Calculated properties

r2SCAN+rVV10 gives In$_{2}$S$_{3}$ (#141) (remark: without LO-TO splitting) a highest optical phonon frequency at Γ of 372 cm^-1. Experimentally, In2S3 (I41/amd) has a highest zone-centre phonon of 368 cm⁻¹ (beta, 300 K, Raman).